When ZnGa<sub>2</sub>In in P4/mmm is calculated with DFT-r2SCAN (remark: without LO-TO splitting), the highest optical phonon frequency at Γ is 159 cm⁻¹. When Sn<sub>2</sub>Ge<sub>3</sub>C in P3m1 (biaxial ε<sub>∥</sub> = +1.2%, (10-10) plane) is calculated with DFT-PBEsol, the near-Fermi-level density of states (DOS, window half-width ≈ 0.2 eV) is 0.129 states/eV per atom, the E(ε) − E(0) is 2.942 meV per atom and the average of the two in-plane principal stresses (tension taken as positive) is 1.714 GPa. We ran AM05 on PbGe in Pmm2 (same cell size and shape as SnGe) and found that its near-Fermi-level density of states (DOS, window half-width ≈ 0.2 eV) is 0.177 states/eV per atom. We ran DFT-PBEsol on Sc<sub>7</sub>YSr<sub>4</sub>O<sub>16</sub> in Pm and found that its static dielectric constant is 20.4. We ran DFT-PBEsol on Ag3In3Te5Se in Cm and found that its average distance from Se to its 6 nearest neighbors is 2.848 Å and its average distance from Te to its 6 nearest neighbors is 2.958 Å. When Ni<sub>7</sub>Mn in Fm-3m (biaxial ε<sub>∥</sub> = -2.25%, (001) plane) is calculated with r2SCAN+rVV10, the near-Fermi-level density of states (DOS, window half-width ≈ 0.2 eV) is 0.881 states/eV per atom, the DOS spin polarization near E<sub>F</sub> is -67.81 %, the maximum local spin moment is 3.504 μ_B, the E(ε) − E(0) is 10.12 meV per atom and the average of the two in-plane principal stresses (tension taken as positive) is -7.298 GPa. We ran vdW-DF3-opt1 on BiHgNaF<sub>6</sub> in P3 and found that its hole conductivity effective mass (directional harmonic mean) is 2.005 m_e. We ran SevenNet-l3i5+D3(BJ) (machine-learned potential) on Cu<sub>2</sub>InLaO<sub>4</sub> in P-3m1 and found that its C<sub>44</sub> is 8.80 GPa, its ν<sub>VRH</sub> is 0.407, its polycrystalline longitudinal elastic wave velocity v<sub>l</sub> is 4.876 km s⁻¹, its transverse elastic wave velocity in the polycrystal is 1.927 km s⁻¹ and its Debye temperature from elastic constants is 257.9 K. When MgCd2Hg2Te5 in Imm2 is calculated with DFT (LDA), the average volume per atom is 33.6 Å³/atom. We ran optB88-vdW on AuIrS2 in R-3m and found that its formation energy per atom is -0.46 eV atom⁻¹. We ran DFT-HSE06 on Hf4RhIn in P4/mmm and found that its formation energy per atom is -0.48 eV atom⁻¹. When Nb<sub>2</sub>LuLaO<sub>8</sub> in I-4 is calculated with DFT-r2SCAN (remark: doubtful: two programs disagree under PBEsol), the average electron effective mass is 2.40 m_e. We ran SevenNet-0 (machine-learned potential) on MnBeGeSiAs4 in I-4 and found that its formation energy per atom is -0.09 eV atom⁻¹. When Ga<sub>5</sub>As<sub>3</sub>Se<sub>3</sub> in Pmm2 is calculated with DFT-r2SCAN, the formation energy per atom is -0.56 eV atom⁻¹. We ran DFT-r2SCAN on Al<sub>6</sub>RhNi<sub>3</sub> in Amm2 and found that its average distance from Rh to its 8 nearest neighbors is 2.538 Å. We ran optB88-vdW on Sc2ZrIn in P4/mmm and found that its formation energy per atom is -0.27 eV atom⁻¹. When Ca<sub>3</sub>P<sub>2</sub>O<sub>8</sub> in C2/m is calculated with HISS+SOC, the calculated VBM–CBM gap is 8.54 eV. When Cu<sub>2</sub>V<sub>3</sub> in I4/mmm is calculated with PET-MAD-S 1.6 (machine-learned potential), the average volume per atom is 12.5 Å³/atom. When ordered AlP<sub>0.75</sub>As<sub>0.25</sub> in Pmm2 is calculated with sX-LDA, the average volume per atom is 20.4 Å³/atom. When Zn<sub>2</sub>Y in P-62m is calculated with DFT-HSE06 (remark: without LO-TO splitting), the highest optical phonon frequency at Γ is 182 cm⁻¹. When BiRh<sub>2</sub>Ti<sub>2</sub>As in P-4m2 is calculated with DFT-HSE06, the calculated smallest valence-to-conduction band gap at the same k-point is 1.432 eV, the hole conductivity effective mass (directional harmonic mean) is 0.519 m_e, the Voigt–Reuss–Hill shear modulus is 56.87 GPa, the VRH-averaged elastic modulus E is 152.6 GPa, the C<sub>11</sub> is 240.8 GPa and the C<sub>12</sub> is 111.8 GPa. When ordered LiCl<sub>0.75</sub>Br<sub>0.25</sub> in Pm-3m (biaxial ε<sub>∥</sub> = -1.2%, (001) plane) is calculated with DFT-PBEsol, the E(ε) − E(0) is 1.080 meV per atom and the average of the two in-plane principal stresses (tension taken as positive) is -0.865 GPa. We ran DFT-r2SCAN on MoNbTiSi in P4mm and found that its near-Fermi-level density of states (DOS, window half-width ≈ 0.2 eV) is 0.748 states/eV per atom, its mean carrier speed at the Fermi energy is 3.335 10⁵ m/s, its orientationally averaged unscreened plasma frequency is 4.295 eV, its intraband plasma energy for polarisation parallel to the basal plane is 4.497 eV, its ħω_p,c is 3.859 eV and its direction-averaged resistivity scaling figure of merit (ρ<sub>0λ</sub>) is 10.70 10⁻¹⁶ Ω m². When ZnNiIrTi in I-4m2 is calculated with DFT-r2SCAN, the near-Fermi-level density of states (DOS, window half-width ≈ 0.2 eV) is 0.352 states/eV per atom, the mean carrier speed at the Fermi energy is 5.409 10⁵ m/s, the orientationally averaged unscreened plasma frequency is 4.633 eV, the intraband plasma energy for polarisation parallel to the basal plane is 2.181 eV, the direction-averaged resistivity scaling figure of merit (ρ<sub>0λ</sub>) is 13.35 10⁻¹⁶ Ω m² and the ab-plane ρ × λ is 52.97 10⁻¹⁶ Ω m². When CuNiY<sub>2</sub>C in P4/mmm is calculated with r2SCAN+rVV10, the average volume per atom is 17.5 Å³/atom. We ran r2SCAN+rVV10 on hcp Ti (-1% [11-20] uniaxial strain) and found that its average volume per atom is 17.1 Å³/atom. Experiment gives unstrained Ti (P63/mmc) a volume of 17.64 Å³/atom (diffraction). We ran BLYP on AlAgZr in P-6m2 (-1.5% [0001] uniaxial strain) and found that its wavenumber of the lowest-lying optical phonon at the Brillouin zone centre (negative if imaginary) is 101.8 cm⁻¹. When ordered In<sub>0.25</sub>Ga<sub>0.75</sub>Sb in R3m is calculated with DFT-HSE06, the calculated VBM–CBM gap is 0.34 eV. Experiment gives In0.25Ga0.75Sb (alloy, F-43m) a band gap of 0.5 eV (polycrystal, 300 K, electrical and optical). We ran r2SCAN+D3(BJ) on GeSSe in P2<sub>1</sub>/c (remark: doubtful) and found that its hole conductivity effective mass (directional harmonic mean) is 1.418 m_e. We ran HSE12 on Pt2Si in I4/mmm (+1.2% biaxial strain in the (100) plane) and found that its average volume per atom is 15.4 Å³/atom. Experiment gives unstrained Pt2Si (I4/mmm) a volume of 15.49 Å³/atom (diffraction). When Ruddlesden–Popper TiLaLiO<sub>4</sub> is calculated with DFT-PBEsol (remark: without LO-TO splitting), the highest optical phonon frequency at Γ is 841 cm⁻¹. We ran DFT-r2SCAN on CdGa4As4S in R3m and found that its mass density is 5.173 g/cm³, its mean nearest-neighbour (NN) spacing is 2.436 Å, its a-axis length is 4.020 Å, its c is 49.75 Å and its mean bond length between the Cd site and its 4 nearest neighbours is 2.571 Å.